We ran GGA-PBE on LuScO3 (P3m1) (remark: doubtful: it includes the strain energy of another functional's geometry) and found that its heat of formation is -3.50 eV per atom.
When CuCl (Fm-3m) is calculated with CHGNet 0.3.0 (machine-learned potential), the Debye temperature (elastic) is 201.4 K. As measured, CuCl (F-43m) has a Debye temperature of 180.4 K (from elastic constants).
When InGa$_{3}$Te$_{4}$ (P3m1) (uniaxially strained by +1.5% along [1-100]) is calculated with PBE+D3(BJ) (remark: doubtful: the gap is so narrow that the bands may be crossed or inverted), the calculated lowest direct bandgap is 0.114 eV.
We ran GGA-PBE on PdIn (P-6m2) and found that its near-Fermi-level density of states (DOS, window half-width ≈ 0.2 eV) is 0.467 states/eV per atom and its average v$_{F}$ is 7.312 10⁵ m/s.
When Zr4CN3 (Cmmm) (-1% uniaxial strain along [001]) is calculated with GGA-PBE, the distance from Zr to its farthest first-shell neighbor is 2.336 angstrom and the average lateral strain is 0.247 %.
We ran LDA on In$_{6}$AlP$_{4}$As$_{3}$ (R3m) (uniaxially strained by -0.5% along [0001]) and found that its E$_{strained}$ − E$_{unstrained}$ is 0.214 meV/atom and its uniaxial tensile stress (negative in compression) is -0.542 GPa.
We ran MACE-MPA-0+D3(BJ) (machine-learned potential) on PtS$_{2}$ (platinum(IV) sulfide) (P-3m1) (remark: doubtful: it relaxed to a cell whose proportions differ from the given one's by over 8%) and found that its volume is 18.3 Å³/atom. Experiment gives it a volume of 18.26 Å³/atom (diffraction).
We ran REBO (force field) on an ultrathin sheet of MoS$_{2}$ (molybdenum(IV) sulfide) (uniaxial Δa/a$_{0}$ = +1%, with a the shortest lattice vector) and found that its lowest optical-branch frequency at the BZ center (negative for an imaginary mode) is 282.1 cm-1.
When CrNbO$_{4}$ (chromium orthoniobate) (Cmcm) (cell parameters taken from CrVO$_{4}$) is calculated with GGA-PBE, the max. atomic spin moment m$_{s}$ is 2.748 μ_B.
When SrAl2SnO6 (P-3m1) is calculated with GGA-PBE, the electron band mass is 0.38 m0.
We ran GGA-PBEsol on a sheet of HfTiSe6 and found that its average nearest-neighbour interatomic distance is 2.525 angstrom, its z$_{max}$ − z$_{min}$ of the atomic positions is 6.035 angstrom, its lattice parameter a is 3.590 angstrom, its b is 5.265 angstrom and its average distance from the Se site to its first coordination shell is 2.621 angstrom.
When Cr2MoO9 (Cmmm) is calculated with CHGNet 0.3.0 (machine-learned potential), the volume is 14.0 Å³/atom.
We ran PET-OMAD-S (machine-learned potential) on Sr$_{2}$HfZrO$_{6}$ (P4/mbm) and found that its volume is 13.6 Å³/atom.
We ran GGA-PBEsol on AuCuSn2 (P3m1) (+2% uniaxial strain along [0001]) and found that its volume is 20.5 Å³/atom.
When Mo$_{6}$C$_{5}$ (C2/m) (uniaxially strained by +2% along [100]) is calculated with vdW-DF-cx, the calculated VBM–CBM gap is 0.00 eV.
When LiLaBi$_{2}$ (P4/nmm) (uniaxially strained by -0.75% along [110]) is calculated with r²SCAN, the uniaxial tensile stress (negative in compression) is -0.759 GPa.
We ran GGA-PBE on NbGe$_{2}$Sb (R3m) and found that its near-Fermi-level density of states (DOS, window half-width ≈ 0.2 eV) is 0.662 states/eV per atom and its average v$_{F}$ is 3.283 10⁵ m/s.
We ran AM05 on body-centered cubic gold and found that its near-Fermi-level density of states (DOS, window half-width ≈ 0.2 eV) is 0.281 states/eV per atom and its average v$_{F}$ is 14.02 10⁵ m/s.
We ran GW (G0W0 from PBEsol) on Ru$_{4}$SnSi$_{3}$ (R3) (remark: doubtful: the step to a band edge, which was taken from another method's bands, may not hold here) and found that its calculated VBM–CBM gap is 0.15 eV.
We ran PBE+D3(BJ) on Mo$_{2}$S$_{3}$Se (P3m1) (+3% strain along [1-100], no Poisson relaxation) (remark: without LO-TO splitting) and found that its ω$_{max}$(Γ) is 453 cm-1.
We ran SevenNet-l3i5+D3(BJ) (machine-learned potential) on Mg2SnGeO6 (R3) and found that its heat of formation is -2.17 eV per atom.
We ran PET-MAD-S 1.6+D3(BJ) (machine-learned potential) on GeSi$_{4}$C$_{7}$ (P-6) (remark: doubtful: it relaxed to a cell whose proportions differ from the given one's by over 8%) and found that its incompressibility is 101 GPa.
We ran mBJ on Mg$_{3}$ZnSn$_{2}$O$_{8}$ (R-3m) and found that its electron band mass is 0.38 m0.
We ran GGA-PBEsol on PbSb2O6-type calcium metaantimonate (uniaxially strained by +1.5% along [1-100]) and found that its lattice parameter a is 5.321 angstrom, its c-axis lattice parameter is 5.003 angstrom, its ρ$_{calc}$ is 5.193 g/cm3, its average nearest-neighbour interatomic distance is 2.047 angstrom, its smallest first-neighbour distance of calcium is 2.391 angstrom and its distance from Ca to its farthest first-shell neighbor is 2.404 angstrom. Measurements on unstrained CaSb2O6 (P-31m) find a = 5.24, c = 5.022 Å (294 K, diffraction).
We ran GGA-PBEsol on HfSiC$_{2}$ (P3m1) (remark: doubtful) and found that its c-axis lattice parameter is 10.95 angstrom.
We ran GGA-PBEsol on VPt$_{2}$Se$_{6}$ (P-3m1) (cell parameters taken from VSn$_{2}$Se$_{6}$) and found that its near-Fermi-level density of states (DOS, window half-width ≈ 0.2 eV) is 0.353 states/eV per atom, its DOS spin polarization near E$_{F}$ is 78.93 % and its max. atomic spin moment m$_{s}$ is 1.436 μ_B.
We ran GGA-PBE on VO$_{2}$ (vanadium(IV) oxide) (I4/m) and found that its lattice parameter a is 10.15 angstrom, its c-axis lattice parameter is 2.859 angstrom, its ρ$_{calc}$ is 3.743 g/cm3, its average nearest-neighbour interatomic distance is 1.858 angstrom and its minimum V–neighbor distance d$_{min}$ is 1.842 angstrom. Measurements on it find a = 8.476, c = 3.824 Å (VO2 (A_H)). Measurements on VO2 (P21/c) find a density of 4.65 g/cm³ (specific gravity).
When CdI2-type magnesium diiodide (P-3m1) (biaxial ε$_{∥}$ = +1.6%, (0001) plane) is calculated with r2SCAN+D3(BJ), the lattice parameter a is 4.220 angstrom, the c-axis lattice parameter is 6.840 angstrom, the ρ$_{calc}$ is 4.378 g/cm3, the average nearest-neighbour interatomic distance is 2.939 angstrom, the smallest first-neighbour distance of magnesium is 2.939 angstrom and the distance from Mg to its farthest first-shell neighbor is 2.939 angstrom. As measured, unstrained MgI2 (CdI2 type, P-3m1) has a = 4.14 Å. As measured, unstrained MgI2 (P-3m1) has a density of 4.43 g/cm³ (298 K).
We ran r²SCAN on ZrSiGe$_{2}$ (P-4m2) and found that its near-Fermi-level density of states (DOS, window half-width ≈ 0.4 eV) is 0.359 states/eV per atom.
We ran SevenNet-0 (machine-learned potential) on LuFe$_{2}$Pb$_{2}$ (I4/mmm) (remark: doubtful: it relaxed to a cell whose proportions differ from the given one's by over 8%) and found that its volume is 21.2 Å³/atom.
We ran GGA-PBE on Hf4Mo2BN (P-3m1) (at 4 GPa) and found that its near-Fermi-level density of states (DOS, window half-width ≈ 0.2 eV) is 0.887 states/eV per atom.
When CuAsC2O6 (R-3) is calculated with PBE+D3(BJ), the calculated VBM–CBM gap is 0.91 eV.